DFT results

Calculations on BeHgZn2S4 in No. 160 (-0.75% strain applied along the [1-100] axis) with r2SCAN (remark: without LO-TO splitting) yield a top zone-centre optical mode of 598 cm⁻¹.

With r2SCAN, we obtain for Ag2SnSSe2 in No. 36 (remark: doubtful: the gap is so narrow that the bands may be inverted) a direction-averaged hole mass m_h (harmonic mean) of 1.205 m0.

Calculations on AgHg2InS4 in No. 121 (+2% strain applied along the [001] axis) with PET-MAD-S 1.6 (machine-learned potential) (remark: without LO-TO splitting) yield a top zone-centre optical mode of 297 cm⁻¹.

Calculations on Co2N in No. 58 (ε_biax = +2.4% in the (001) plane) with PBEsol (remark: without LO-TO splitting) yield a top zone-centre optical mode of 608 cm⁻¹.

Calculations on Ag2CdSiS4 in No. 31 (ε_biax = -2.4% in the (010) plane) with DD-PBE0 yield a theoretical energy gap of 2.33 eV. Experiment gives unstrained Ag2CdSiS4 (Pmn21) a band gap of 2.56 eV (powder, diffuse reflectance).

With SOGGA, we obtain for TiCrSn2O8 in No. 71 a D(E) averaged from about 0.4 eV below to about 0.4 eV above E_F of 0.235 states/eV per atom, a degree of spin polarisation around E_F of 99.94 % and a maximum local spin moment of 1.980 Bohr magnetons.

Calculations on Mg6In2N in No. 123 with HSE06 yield a bulk modulus B_0 of 55 GPa.

Calculations on AcScF6 in No. 166 (pressurized to 8 GPa) with r2SCAN+D3(BJ)-ATM+SOC yield an atomic volume of 12.7 Å³ per atom.

Calculations on ordered Zn0.4Cd0.6S0.6Se0.4 in No. 160 with PBEsol yield a direction-averaged hole mass m_h (harmonic mean) of 0.257 m0, a polycrystalline shear modulus in the Voigt-Reuss-Hill approximation of 20.01 GPa, an isotropic Young's modulus in the Voigt–Reuss–Hill (VRH) scheme of 54.09 GPa, a C11 of 88.37 GPa and a C12 of 43.35 GPa.

Calculations on alpha-VIr in No. 65 with r2SCAN+SOC yield a D(E) averaged from about 0.2 eV below to about 0.2 eV above E_F of 0.531 states/eV per atom and a Fermi velocity averaged over the Fermi surface of 2.950 10⁵ m/s.

With r2SCAN, we obtain for NaAgCdGeSe4 in No. 82 an E_f of -0.62 eV atom⁻¹.

With SevenNet-l3i5 (machine-learned potential), we obtain for Ta4SiC2Sb in P-6m2 a polycrystalline shear modulus in the Voigt-Reuss-Hill approximation of 58.23 GPa, an isotropic Young's modulus in the Voigt–Reuss–Hill (VRH) scheme of 157.5 GPa, a C11 of 245.8 GPa, a C12 of 124.2 GPa, a C13 of 151.8 GPa and a C33 of 260.2 GPa.

Calculations on Cd2AsI in I-42d (at 3 GPa) with SevenNet-0 (machine-learned potential) (remark: without LO-TO splitting) yield a top zone-centre optical mode of 235 cm⁻¹.

Calculations on MnCo2Al in No. 225 with r2SCAN+rVV10 yield a D(E) averaged from about 0.2 eV below to about 0.2 eV above E_F of 0.551 states/eV per atom, a Fermi velocity averaged over the Fermi surface of 1.892 10⁵ m/s, a degree of spin polarisation around E_F of 35.45 % and a maximum local spin moment of 2.894 Bohr magnetons.

With r2SCAN, we obtain for HfW2C2 in Immm (remark: without LO-TO splitting) a top zone-centre optical mode of 681 cm⁻¹.

Calculations on BaZrN2 in No. 122 with LDA (remark: doubtful: it includes the strain energy of another functional's geometry) yield an E_f of -1.49 eV atom⁻¹.

Calculations on TiS in P63/mmc with PET-OMat-S (machine-learned potential) yield a softest optical mode frequency at q = 0 (negative if unstable) of 225.5 cm⁻¹.

Calculations on Ta2NiAl3 in No. 194 (pressurized to 10 GPa) with SOGGA yield an atomic volume of 13.7 Å³ per atom.

Calculations on Zr4PdPt3Ge4 in No. 215 with PET-MAD-S 1.6 (machine-learned potential) yield a longitudinal wave velocity of the polycrystalline aggregate of 4.685 km/s, a transverse sound velocity v_t of the polycrystalline aggregate of 2.295 km/s and a Debye temperature from elastic constants of 284.7 K.

Calculations on K2HgGeSe4 in No. 121 with HSE06 yield a length of lattice vector a of 8.122 Å, a unit-cell edge length c of 6.930 Å, a density of 4.848 g cm⁻³ and an average nearest-neighbor distance of 2.673 Å.

Calculations on Mn3Ge in I4/mmm (+1% biaxial strain in the (100) plane) with EV93 (remark: not the ground state) yield a D(E) averaged from about 0.2 eV below to about 0.2 eV above E_F of 0.554 states/eV per atom, a Fermi velocity averaged over the Fermi surface of 2.915 10⁵ m/s, a degree of spin polarisation around E_F of -30.28 % and a maximum local spin moment of 2.039 Bohr magnetons. Experimentally, unstrained Mn3Ge (D0_22, I4/mmm) has an ordered moment of 1.7 μB (for Mn, 298 K, composition Mn3.4Ge, site II, alternative solution).

With LDA, we obtain for LuZr3In2 in No. 164 an atomic volume of 21.7 Å³ per atom.

With OFR2, we obtain for LaGa3Al in No. 107 an E_f of -0.51 eV atom⁻¹.

With PBEsol, we obtain for SnGeSi4 in No. 156 (pressurized to 4 GPa) (remark: without LO-TO splitting) a top zone-centre optical mode of 492 cm⁻¹.